{"compound": "Cr2FePt9", "space_group": "P4/mmm, #123", "method": "DFT (r2SCAN)", "volume [Å³ per atom]": 14.8}
{"compound": "Zr4HfAlN6", "space_group": "C2/m", "system": "+1% biaxial strain in the (001) plane", "method": "DFT (PBEsol)", "volume [Å³ per atom]": 12.7}
{"compound": "MnCo5Tl6", "space_group": "Cmmm", "system": "+2% biaxial strain in the (001) plane", "method": "MACE-MPA-0 (machine-learned potential)", "volume [Å³ per atom]": 17.5}
{"compound": "TaTiN", "space_group": "P4/nmm, #129", "method": "MACE-MPA-0 (machine-learned potential)", "volume [Å³ per atom]": 12.7}
{"compound": "LaAgSe", "space_group": "P4/nmm", "method": "DFT (PBEsol)", "volume [Å³ per atom]": 26.5}
{"compound": "Ta3Mn8Cd", "space_group": "P3m1, #156", "method": "DFT (PBEsol)", "volume [Å³ per atom]": 12.7}
{"compound": "BiNSe2F6", "space_group": "Cmmm, #65", "method": "DFT (LDA)", "remark": "doubtful: it relaxed to a cell whose proportions differ from the given one's by over 8%", "volume [Å³ per atom]": 15.8}
{"compound": "CoPt2Ni9", "space_group": "P-3m1, #164", "method": "DFT (PBEsol)", "volume [Å³ per atom]": 11.3}
{"compound": "ordered Cd0.25Hg0.75Te", "space_group": "I-42m, #121", "system": "(100) biaxial strain, ε = -2%", "method": "hybrid DFT (HSE06)", "volume [Å³ per atom]": 34.7}
{"compound": "CoSi (cobalt monosilicide)", "space_group": "C2/m, #12", "method": "PET-OMAD-S (machine-learned potential)", "volume [Å³ per atom]": 11.4}
{"compound": "ordered CdSe0.5Te0.5", "space_group": "P-4m2, #115", "method": "DFT (LDA)", "volume [Å³ per atom]": 30.4}
{"compound": "ilmenite NiTiO3", "space_group": "R-3", "system": "+1% uniaxial strain along [0001]", "method": "DFT (r2SCAN)", "volume [Å³ per atom]": 10.1, "observed": "unstrained NiTiO3 (R-3): volume 10.11 Å³/atom (diffraction)"}
{"compound": "Au3Ge", "space_group": "Pmmn", "method": "AM05", "volume [Å³ per atom]": 17.1}
{"compound": "Mg2GeSiP4", "space_group": "I-4, #82", "method": "optB88-vdW", "volume [Å³ per atom]": 21.9}
{"compound": "MgBeGe2P4", "space_group": "I-4", "method": "DFT (r2SCAN)", "volume [Å³ per atom]": 19.7}
{"compound": "MgCd5S6", "space_group": "C222, #21", "method": "DFT (PBEsol)", "volume [Å³ per atom]": 24.4}